Simulation summary

We ran PBEsol on CoNi7 (space group Cmmm) (remark: doubtful: it relaxed to a cell whose proportions differ from the given one's by over 8%) and found that its Poisson's ratio (Hill average) is 0.289, its longitudinal speed of sound in a polycrystal is 6.385 km/s, its transverse speed of sound in a polycrystal is 3.479 km/s and its elastic Debye temperature is 529.4 K. We ran r²SCAN on CaBaTi2O6 (space group Amm2) (remark: doubtful: two programs disagree under PBEsol) and found that its Poisson's ratio (Hill average) is 0.254 and its longitudinal speed of sound in a polycrystal is 6.006 km/s. We ran PBEsol on WPt2Cu (space group Pmmm) and found that its Poisson's ratio (Hill average) is 0.314, its longitudinal speed of sound in a polycrystal is 4.842 km/s, its transverse speed of sound in a polycrystal is 2.524 km/s and its elastic Debye temperature is 346.9 K. When RbLiSO4 (space group F-43m) is calculated with PBEsol, the Poisson's ratio (Hill average) is 0.348, the longitudinal speed of sound in a polycrystal is 4.781 km/s, the transverse speed of sound in a polycrystal is 2.309 km/s and the elastic Debye temperature is 304.8 K. We ran PET-OMAD-S (machine-learned potential) on B2 ZrRu (space group Pm-3m) and found that its Poisson's ratio (Hill average) is 0.316, its longitudinal speed of sound in a polycrystal is 5.500 km/s, its transverse speed of sound in a polycrystal is 2.854 km/s and its elastic Debye temperature is 371.0 K. When NaIr2 (space group Fd-3m) is calculated with HISS, the Poisson's ratio (Hill average) is 0.345. We ran LDA on BaLa3Pd (space group Pm-3m) and found that its Poisson's ratio (Hill average) is 0.428, its longitudinal speed of sound in a polycrystal is 2.751 km/s, its transverse speed of sound in a polycrystal is 0.974 km/s and its elastic Debye temperature is 98.52 K. When LiCaIrH6 (space group F-43m) is calculated with PBEsol, the Poisson's ratio (Hill average) is 0.251, the longitudinal speed of sound in a polycrystal is 4.279 km/s, the transverse speed of sound in a polycrystal is 2.467 km/s and the elastic Debye temperature is 388.5 K. When Hf3TaP (space group Pm-3m) is calculated with HSE06, the Poisson's ratio (Hill average) is 0.267, the longitudinal speed of sound in a polycrystal is 4.575 km/s, the transverse speed of sound in a polycrystal is 2.581 km/s and the elastic Debye temperature is 306.6 K. We ran rVV10 on MnFeSe2 (space group P-4m2) and found that its Poisson's ratio (Hill average) is 0.300. We ran rVV10 on Ta3MnS8 (space group R-3m) and found that its Poisson's ratio (Hill average) is 0.282. We ran r²SCAN on Ti6PdAu (space group Pm-3) and found that its Poisson's ratio (Hill average) is 0.329, its longitudinal speed of sound in a polycrystal is 5.455 km/s, its transverse speed of sound in a polycrystal is 2.752 km/s and its elastic Debye temperature is 362.5 K. We ran vdW-DF3-opt2 on Sc3PtO (space group Pm-3m) and found that its Poisson's ratio (Hill average) is 0.336, its longitudinal speed of sound in a polycrystal is 5.310 km/s, its transverse speed of sound in a polycrystal is 2.640 km/s and its elastic Debye temperature is 351.1 K. We ran PBEsol on zinc-blende CdSe (space group F-43m) and found that its Poisson's ratio (Hill average) is 0.365, its longitudinal speed of sound in a polycrystal is 3.610 km/s, its transverse speed of sound in a polycrystal is 1.667 km/s and its elastic Debye temperature is 183.6 K. In the lab, CdSe (P63mc) shows a Poisson's ratio of 0.38 (polycrystal, 295 K, from pulse-echo speeds of sound), a longitudinal speed of sound of 3.57 km/s (single crystal, low temperature, resonant Brillouin scattering), a transverse speed of sound of 1.622 km/s (polycrystal, 295 K, ultrasonic pulse-echo) and a Debye temperature of 180 K. When Eu2AgMg (space group Amm2) is calculated with r²SCAN (remark: doubtful: it relaxed to a cell whose proportions differ from the given one's by over 8%), the Poisson's ratio (Hill average) is 0.356, the longitudinal speed of sound in a polycrystal is 2.430 km/s, the transverse speed of sound in a polycrystal is 1.149 km/s and the elastic Debye temperature is 121.9 K. When Nb3Rh (space group Pm-3n) is calculated with PBEsol, the Poisson's ratio (Hill average) is 0.316, the longitudinal speed of sound in a polycrystal is 6.002 km/s, the transverse speed of sound in a polycrystal is 3.113 km/s and the elastic Debye temperature is 406.5 K. We ran PBEsol on RuO2 (space group Pa-3) and found that its Poisson's ratio (Hill average) is 0.280, its longitudinal speed of sound in a polycrystal is 8.198 km/s, its transverse speed of sound in a polycrystal is 4.533 km/s and its elastic Debye temperature is 714.5 K. Experiment gives RuO2 (P42/mnm) a Debye temperature of 650 K (calorimetric, heat capacity at 0.54-10 K). When MgHf3N4 (space group Pm-3m) is calculated with HSE12s, the Poisson's ratio (Hill average) is 0.211, the longitudinal speed of sound in a polycrystal is 6.797 km/s, the transverse speed of sound in a polycrystal is 4.114 km/s and the elastic Debye temperature is 605.0 K. When Mo2AsP (space group Imm2) is calculated with PBEsol, the Poisson's ratio (Hill average) is 0.299, the longitudinal speed of sound in a polycrystal is 6.575 km/s, the transverse speed of sound in a polycrystal is 3.520 km/s and the elastic Debye temperature is 474.4 K. We ran PBEsol on Lu2Hf2O7 pyrochlore and found that its Poisson's ratio (Hill average) is 0.273, its longitudinal speed of sound in a polycrystal is 5.623 km/s, its transverse speed of sound in a polycrystal is 3.144 km/s and its elastic Debye temperature is 448.9 K. When ordered In0.25Ga0.5Al0.25 (space group Pmmm) is calculated with PBEsol, the Poisson's ratio (Hill average) is 0.416, the longitudinal speed of sound in a polycrystal is 3.383 km/s, the transverse speed of sound in a polycrystal is 1.284 km/s and the elastic Debye temperature is 160.9 K. We ran r²SCAN on L21 TiRu2Sn and found that its Poisson's ratio (Hill average) is 0.272, its longitudinal speed of sound in a polycrystal is 6.245 km/s, its transverse speed of sound in a polycrystal is 3.497 km/s and its elastic Debye temperature is 466.4 K. When Sc6Sn2C (space group Fm-3m) is calculated with PBEsol, the Poisson's ratio (Hill average) is 0.244, the longitudinal speed of sound in a polycrystal is 5.575 km/s, the transverse speed of sound in a polycrystal is 3.243 km/s and the elastic Debye temperature is 394.9 K. When BaCaMo2N2 (space group P-4m2) is calculated with PBEsol, the Poisson's ratio (Hill average) is 0.304, the longitudinal speed of sound in a polycrystal is 5.228 km/s, the transverse speed of sound in a polycrystal is 2.776 km/s and the elastic Debye temperature is 349.0 K. When Sc3GaO (space group Pm-3m) is calculated with r²SCAN, the Poisson's ratio (Hill average) is 0.236, the longitudinal speed of sound in a polycrystal is 6.842 km/s, the transverse speed of sound in a polycrystal is 4.020 km/s and the elastic Debye temperature is 521.8 K. We ran PBEsol on Sc6Ga2N (space group Fm-3m) and found that its Poisson's ratio (Hill average) is 0.220, its longitudinal speed of sound in a polycrystal is 6.185 km/s, its transverse speed of sound in a polycrystal is 3.704 km/s and its elastic Debye temperature is 463.7 K. We ran PBEsol on W2CuRh (space group Pmm2) and found that its Poisson's ratio (Hill average) is 0.368, its longitudinal speed of sound in a polycrystal is 5.003 km/s, its transverse speed of sound in a polycrystal is 2.288 km/s and its elastic Debye temperature is 318.4 K. When Mg2Sc6N (space group Fm-3m) is calculated with PBEsol, the Poisson's ratio (Hill average) is 0.237, the longitudinal speed of sound in a polycrystal is 6.389 km/s, the transverse speed of sound in a polycrystal is 3.752 km/s and the elastic Debye temperature is 451.7 K. We ran r²SCAN on TaMoW2 (space group Fm-3m) and found that its Poisson's ratio (Hill average) is 0.313, its longitudinal speed of sound in a polycrystal is 5.167 km/s, its transverse speed of sound in a polycrystal is 2.695 km/s and its elastic Debye temperature is 354.0 K. We ran PBEsol on Ba2ZnSi (space group Amm2) and found that its Poisson's ratio (Hill average) is 0.303, its longitudinal speed of sound in a polycrystal is 2.837 km/s, its transverse speed of sound in a polycrystal is 1.508 km/s and its elastic Debye temperature is 158.8 K. When CrSi (space group P213) is calculated with r²SCAN, the Poisson's ratio (Hill average) is 0.250, the longitudinal speed of sound in a polycrystal is 8.492 km/s, the transverse speed of sound in a polycrystal is 4.903 km/s and the elastic Debye temperature is 711.2 K. When CdLaAuGa (space group F-43m) is calculated with PBEsol, the Poisson's ratio (Hill average) is 0.377, the longitudinal speed of sound in a polycrystal is 3.289 km/s, the transverse speed of sound in a polycrystal is 1.462 km/s and the elastic Debye temperature is 175.7 K.